{"compound": "cubic bismuth monotelluride (BiTe)", "space_group": "#225", "system": "+1.5% biaxial strain in the (110) plane", "method": "PET-OMAD-S (machine-learned potential)", "E_strained − E_unstrained [meV/atom]": 1.198, "mean in-plane stress (negative in compression) [GPa]": 0.379}
{"compound": "monoclinic ZrIr3Si3Ge", "space_group": "#6", "method": "GGA-PBE", "cell volume per atom [Å^3/atom]": 16.0}
{"compound": "MnFe4Ni11", "space_group": "Cm", "system": "-1.2% biaxial strain in the (010) plane", "method": "GGA-PBE", "cell length a [angstrom]": 7.897, "b [angstrom]": 3.597, "lattice parameter c [angstrom]": 12.67, "ρ_calc [g/cm³]": 8.596, "average distance from each atom to its closest neighbor [angstrom]": 2.466, "minimum first-shell distance around Mn [angstrom]": 2.482}
{"compound": "InAuPdSn", "space_group": "P3m1", "system": "on the lattice of InAuNiSn", "method": "LDA", "density of states within about 0.2 eV of the Fermi energy [states/eV per atom]": 0.410, "average v_F [10⁵ m/s]": 9.428}
{"compound": "tetragonal Pb2HfSnO6", "space_group": "#123", "method": "GGA-PBE", "remark": "doubtful: it includes the strain energy of another functional's geometry", "formation energy per atom [eV/atom]": -2.01}
{"compound": "Li2Si2O5", "space_group": "Ccc2", "method": "GGA-PBE", "cell length a [angstrom]": 5.877, "b [angstrom]": 14.77, "lattice parameter c [angstrom]": 4.843, "ρ_calc [g/cm³]": 2.371, "average distance from each atom to its closest neighbor [angstrom]": 1.695, "experimental value": "a = 5.8, b = 14.66, c = 4.806 Å (Weissenberg and precession X-ray photographs, on the paper's own axes), density 2.454 g/cm³ (orthorhombic)"}
{"compound": "rhombohedral In5PAs2Sb2", "space_group": "#160", "system": "+3% biaxial strain in the (0001) plane", "method": "GGA-PBE", "cell length a [angstrom]": 4.604, "lattice parameter c [angstrom]": 53.97, "ρ_calc [g/cm³]": 5.020, "average distance from each atom to its closest neighbor [angstrom]": 2.711, "minimum first-shell distance around As [angstrom]": 2.675, "longest As–neighbour distance in the first coordination sphere [angstrom]": 2.774}
{"compound": "trigonal Ge2As2Te5", "space_group": "#164", "system": "at 0.5 GPa", "method": "GGA-PBE", "remark": "doubtful: the gap is so narrow that the bands may be inverted", "average electron effective mass [mₑ]": 0.08}